Computed values

We ran LDA on cubic Ga4Sb3As (P-43m, No. 215) (-2% [001] uniaxial strain) and found that its volume per atom is 26 A^3/atom. We ran vdW-DF-cx on orthorhombic Pb3ZrSn2O9 (Pmm2, No. 25) and found that its volume per atom is 14 A^3/atom. We ran PET-OMAD-S (machine-learned potential) on ZrSnSe4 (Cmmm) (at 1.5 GPa) and found that its volume per atom is 26 A^3/atom. When W3MoSSe7 (P3m1) (+1% biaxial strain in the (0001) plane) is calculated with rev-vdW-DF2, the volume per atom is 21 A^3/atom. When trigonal Sn5Si (P-3m1, No. 164) is calculated with PBEsol, the volume per atom is 32 A^3/atom. We ran PBEsol on WSe3 (P6/mmm) and found that its volume per atom is 32 A^3/atom. When rhombohedral Hf2ZrN2 (R-3m, No. 166) (-2.4% (10-10) biaxial strain) is calculated with PET-OMAD-S (machine-learned potential), the volume per atom is 13 A^3/atom. When CoNi3Si8 (Pm-3m) is calculated with SevenNet-l3i5 (machine-learned potential), the volume per atom is 13 A^3/atom. When orthorhombic InGa2N3 (Cmc21, No. 36) (-0.5% [100] uniaxial strain) is calculated with GFN1-xTB (tight binding), the volume per atom is 14 A^3/atom. When orthorhombic Fe3NiB4 (Imm2, No. 44) is calculated with r2SCAN (remark: doubtful), the volume per atom is 8 A^3/atom. We ran PBEsol on monoclinic Ti3VO6 (Pm, No. 6) and found that its volume per atom is 10 A^3/atom. When α-Ge3N4 (+3.6% [0001] uniaxial strain) is calculated with PBEsol, the volume per atom is 13 A^3/atom. We ran rev-vdW-DF2 on trigonal Ge2Si3C3Sn2 (P3m1, No. 156) and found that its volume per atom is 17 A^3/atom. We ran PBE on tetragonal HfZrS4 (I-4m2, No. 119) and found that its volume per atom is 24 A^3/atom. When rhombohedral LiOH (R3m, No. 160) (-1.5% [0001] uniaxial strain) is calculated with PBE, the volume per atom is 8 A^3/atom. Experimentally, unstrained LiOH (P4/nmm) has a volume of 9.08 Å³/atom (diffraction). When rhombohedral Bi2MnFeO6 (R3, No. 146) is calculated with PBEsol, the volume per atom is 12 A^3/atom. We ran rev-vdW-DF2 on trigonal Si2SeCTe5 (P3m1, No. 156) (under an applied pressure of 2 GPa) and found that its volume per atom is 24 A^3/atom. We ran vdW-DF-cx on trigonal SnGe3 (P3m1, No. 156) (+0.5% (11-20) biaxial strain) and found that its volume per atom is 27 A^3/atom. We ran r2SCAN on orthorhombic Pb4Zr2Sb2O13 (Imm2, No. 44) (under an applied pressure of 9 GPa) and found that its volume per atom is 14 A^3/atom. When monoclinic ZrSe2 (P21/c, No. 14) is calculated with PBEsol, the volume per atom is 23 A^3/atom. When cubic MnFeCr4S8 (F-43m, No. 216) (-2% [110] uniaxial strain) is calculated with SevenNet-0 (machine-learned potential) (remark: not the ground state), the volume per atom is 18 A^3/atom. We ran r2SCAN on BiSbO4 (P-4m2) (at 15 GPa) and found that its volume per atom is 12 A^3/atom. As measured, BiSbO4 (C2/c) at ambient pressure has a volume of 12.86 Å³/atom (293 K, diffraction). We ran PBEsol on rhombohedral Li2Ca4ZnCd (R-3m, No. 166) and found that its volume per atom is 27 A^3/atom. We ran MACE-MPA-0 (machine-learned potential) on monoclinic In3GaAlN5 (Cm, No. 8) and found that its volume per atom is 12 A^3/atom.